NaAlSi₂O₆ jadeite by r2SCAN meta-GGA -> highest zone-centre vibrational wavenumber excluding the longitudinal-optical (LO) shift 1085 cm^-1, position of the strongest Raman peak between 700 and 1400 cm⁻¹ 1041 cm^-1, scattering efficiency S of the strongest band at Raman shifts from 700 to 1400 cm⁻¹ 8.6 10⁻⁹ per cm and steradian, differential Raman cross-section per unit volume summed over all non-LO lines between 700 and 1400 cm⁻¹ 15.6 10⁻⁹ per cm and steradian, integrated intensity of the strongest Raman peak between 700 and 1400 cm⁻¹ relative to the whole spectrum 13 %
tetragonal Sr-Ca-Tl compound SrCaTl₁₄ (space group P4/mmm, tetragonal) by PBEsol, at 300 K with vibrations -> PBEsol volume at 300 K including vibrational effects 29.16 Å³ per atom
TiSnO4 (space group Cmmm) by r2SCAN with independent particles and G0W0's gap -> ion-clamped dielectric constant within the independent-particle approximation (IPA) 4.57
HfTe3 (space group C2/m) by r2SCAN meta-GGA -> charge-current spin polarization Pj (majority spin positive) 0.0 %
AlB2-type ScB2 (space group P6/mmm) by DFT (PBEsol) -> resistivity of a square wire of width 8 nm at 300 K 17.8 μΩ cm
monoclinic KB₂F₇ (space group C2, monoclinic) by r2SCAN+rVV10 -> enthalpy of formation -3.16 eV/atom
BaTiO3 (space group P4mm) by DFT (PBEsol) -> crystal density 6.12 g/cm3 [experimental value: BaTiO3 (phase not stated): density 6.02 g/cm³ (with 0.45 wt% Fe2O3)]
BaIrGeH (space group P3m1) by r2SCAN meta-GGA -> crystal density 8.10 g/cm3, energy relative to competing phases 147 meV/atom, cohesive energy 4.38 eV/atom, DOS at EF 0.30 per eV per atom
orthorhombic lutetium zirconium selenide (Lu₂ZrSe₄) (space group Cmmm, orthorhombic) by r2SCAN+rVV10 (remark: the magnetic order is undecided) -> largest local moment 0.25 μ_B, Js 0.00 T, abs(P(EF)) 0.0 %, E(lowest non-FM order) − E(FM) -3 meV per magnetic atom
trigonal potassium titanium nickel antimonide (KTi₂Ni₃Sb₃) (space group P3m1, trigonal) by r2SCAN meta-GGA -> enthalpy of formation -0.53 eV/atom
LaNi2Al3 (space group P6/mmm) by r2SCAN+rVV10 -> average volume per atom 16.7 Å³ per atom [experimental value: LaNi2Al3 (Cmcm): volume 17.06 Å³/atom (diffraction)]
Na2FeAgAs2 (space group P-4m2) by r2SCAN meta-GGA -> crystal density 4.87 g/cm3, energy relative to competing phases 46 meV/atom, cohesive energy 2.90 eV/atom
rhombohedral lithium titanium nitride (LiTi₃N₄) (space group R3̄m, rhombohedral) by r2SCAN meta-GGA -> crystal density 4.48 g/cm3, energy relative to competing phases 42 meV/atom, cohesive energy 6.02 eV/atom, DOS at EF 0.27 per eV per atom
Ge6HBr5 (space group P3m1) by vdW-DF-cx -> average volume per atom 26.2 Å³ per atom
K2TlCl3 (space group Cmmm) by r2SCAN+rVV10 -> crystal density 4.06 g/cm3, energy relative to competing phases 21 meV/atom, cohesive energy 3.26 eV/atom
hexagonal SrIF (space group P6₃/mmc, hexagonal) by r2SCAN meta-GGA (remark: without LO-TO splitting) -> highest-frequency Γ mode without LO–TO splitting 256 cm^-1
orthorhombic titanium boride (Ti₂B) (space group Cmcm, orthorhombic) by r2SCAN, from the optical spectrum -> plasma frequency of the conduction electrons 2.84 eV
orthorhombic potassium silver chloride (KAgCl₂) (space group Pmn2₁, orthorhombic) by r2SCAN+rVV10 -> crystal density 3.60 g/cm3, cohesive energy 3.13 eV/atom
hexagonal Li-Au-Sn compound LiAuSn (space group P6₃/mmc, hexagonal) by r2SCAN meta-GGA -> average volume per atom 19.4 Å³ per atom [experimental value: volume 19.01 Å³/atom (diffraction)]
monoclinic LiAsP₂O₇ (space group P2₁/c, monoclinic) by r2SCAN meta-GGA -> average volume per atom 15.2 Å³ per atom
tetragonal silver cadmium vanadium oxide (AgCdVO₄) (space group P4̄2₁m, tetragonal) by r2SCAN meta-GGA -> crystal density 4.68 g/cm3, energy relative to competing phases 96 meV/atom, cohesive energy 4.52 eV/atom
orthorhombic K-Au compound K₂Au (space group Pnma, orthorhombic) by r2SCAN, for the best-conducting or the mean polarisation -> lowest plasmon energy for the most conductive or the average polarisation 2.60 eV
tetragonal barium iridium nitride (BaIrN) (space group P4/mmm, tetragonal) by PBE+D3, from the Fermi surface -> ⟨ωp⟩ 5.45 eV
BeTe (space group P63mc) by DD-RSH-CAM with spin-orbit coupling -> computed bandgap difference (lowest direct − fundamental, DD-RSH-CAM) 0.82 eV
tetragonal platinum hydride (Pt₂H) (space group P4̄m2, tetragonal) by r2SCAN+rVV10 -> enthalpy of formation 0.11 eV/atom
NaCu2Se2 (space group C2/m) by r2SCAN+rVV10 -> computed band gap 0.00 eV
cubic Sr-Ca-Pt compound Sr₃CaPt (space group Pm3̄m, cubic) by r2SCAN meta-GGA -> net magnetization 0.00 μ_B/atom
tetragonal lead aluminum iodide (PbAlI₅) (space group P4/n, tetragonal) by r2SCAN+rVV10 -> average volume per atom 42.0 Å³ per atom
NaBa2O (space group I4/mcm) by r2SCAN+rVV10 -> enthalpy of formation -1.42 eV/atom
monoclinic Be₄IBrF₆ (space group Cm, monoclinic) by DD-r2SCANH with spin-orbit coupling -> offset of the lowest direct gap above the band gap computed with DD-r²SCANH 0.00 eV
B₂S₃-I by r2SCAN meta-GGA -> crystal density 1.84 g/cm3, energy relative to competing phases -26 meV/atom, cohesive energy 4.74 eV/atom [experimental value: density 1.93 g/cm³ (monoclinic); B2S3 (phase not stated): cohesive energy 4.4 eV per atom (heats of formation)]
PdSeO3 (space group P21/m) by r2SCAN+rVV10 -> crystal density 5.16 g/cm3, energy relative to competing phases 5 meV/atom, cohesive energy 3.84 eV/atom